- Cd3Mg3Se5Te in #156: r2SCAN conduction-band effective mass 0.16 m0
- rock-salt indium monoarsenide, uniaxially strained by -4.5% along [110]: HISS (remark: doubtful) strain energy E_s 12.20 meV/atom
- BaSiF6 in R-3m, +1% uniaxial strain along [0001]: HISS average volume per atom 13.2 Å³/atom; vs expt.: unstrained BaSiF6 (R-3m): volume = 13.08 Å³/atom (diffraction)
- Gd3MgO in #221: N12 (remark: not the ground state) magnetization M 4.16 Bohr magnetons per atom
- YZrC2 in P4/mmm: vdW-DF-cx formation enthalpy -0.55 eV atom⁻¹
- Cr4MgMnSe8 in #216: r2SCAN hole effective mass (harmonic mean over directions) 0.670 m0, maximum spin magnetic moment on a single atom 4.378 μ_B
- ordered Ge0.75Si0.25O2 in #12: r2SCAN average volume per atom 8.9 Å³/atom
- tin oxalate in #15: r²SCAN+rVV10 (remark: without LO-TO splitting) highest phonon wavenumber at q = 0 (without LO–TO splitting) 1653 cm-1
- lead niobate in #12, under biaxial strain of +3% in the (001) plane, other dimensions fixed: MACE-MPA-0 (machine-learned potential) lowest zone-center optical phonon frequency (negative if imaginary) 40.15 cm-1
- SrRuRhAs2 in I-4m2: optB88-vdW lowest zone-center optical phonon frequency (negative if imaginary) 92.67 cm-1
- Cd2SSe3Sn2 in #156: rMS-RPBEl hole effective mass (harmonic mean over directions) 0.645 m0
- C2SnTi3 MAX phase: HSE06 average volume per atom 13.1 Å³/atom
- CuPd3 in #194: PBEsol average volume per atom 13.8 Å³/atom
- Al2GaV3Zn6 in #12: r²SCAN+SOC average volume per atom 13.7 Å³/atom
- ordered Rb0.5Li0.5F in #63: r2SCAN (remark: without LO-TO splitting) highest phonon wavenumber at q = 0 (without LO–TO splitting) 521 cm-1
- YRuSi in P4/nmm: r2SCAN volumetric mass density 6.294 g/cm^3, mean distance to the closest neighbouring atom 2.603 Å, a-axis lattice constant 4.206 Å, cell parameter along the c axis 6.505 Å, average nearest-neighbor distance at the 4-coordinate Ru site 2.428 Å
- Al3IrMo3Rh in #156: PBEsol C44 73.14 GPa, ν (Hill average) 0.321, longitudinal sound velocity v_l (polycrystalline) 5.944 km/s, aggregate shear-wave velocity V_S 3.051 km/s, θ_D from the mean sound velocity 408.6 K
- AsBaCoO6 in #149, in the unit cell of BaRhAsO6: PBEsol maximum spin magnetic moment on a single atom 1.239 μ_B
- MgPZn in #12: PET-OMat-S (machine-learned potential) average volume per atom 18.9 Å³/atom
- MoRu3TaTi in #156: PET-MAD-S 1.6 (machine-learned potential) average volume per atom 15.1 Å³/atom
- As3P in P-3m1: r2SCAN (remark: doubtful: it includes the strain energy of another functional's geometry) formation enthalpy 0.02 eV atom⁻¹
- GaInMnTe4 in #82: r2SCAN (remark: not the ground state) lowest zone-center optical phonon frequency (negative if imaginary) 52.34 cm-1
- Be2ZnSe2Te in I-4m2: PET-OMat-S (machine-learned potential) average volume per atom 21.2 Å³/atom
- tungsten sulfide tetrachloride in #2, P = 2 GPa: r²SCAN+D3(BJ) average volume per atom 23.1 Å³/atom; vs expt.: WSCl4 (P-1) at ambient pressure: volume = 26.27 Å³/atom (diffraction)
- Ba2MgSr in #123, in the unit cell of Ba2SrZn: HSE06 (remark: doubtful) average v_F 2.181 10⁵ m/s
- CdFe2Ti8Zn in #139, uniaxially strained by -0.75% along [001]: TASK DOS near E_F (about ±0.4 eV) 0.611 states/eV per atom
- Ti2NbTa3N6 in R3: PBEsol C33 763.7 GPa, C44 248.5 GPa, ν (Hill average) 0.212, longitudinal sound velocity v_l (polycrystalline) 7.592 km/s, aggregate shear-wave velocity V_S 4.591 km/s, θ_D from the mean sound velocity 694.5 K
- Ni8V in #139: MACE-MPA-0 (machine-learned potential) formation enthalpy -0.12 eV atom⁻¹
- Li2Ni3Si in #166: PET-OMat-S (machine-learned potential) B_0 113 GPa
- MnP-type NiSi in Pnma, +2.25% uniaxial strain along [010], other dimensions held: MACE-MPA-0 (machine-learned potential) strain energy E_s 3.101 meV/atom, uniaxial stress (tension positive) 3.550 GPa
- Cu2LaNi3 in #191: HSEsol calculated E_gap 0.00 eV; vs expt.: band gap = 0 eV (Haucke compound, a metal, no gap)
- Al4As5Sc in #82, in the unit cell of GaAl4As5: r2SCAN mean distance to the closest neighbouring atom 2.441 Å, average nearest-neighbor distance at the 4-coordinate Sc site 2.589 Å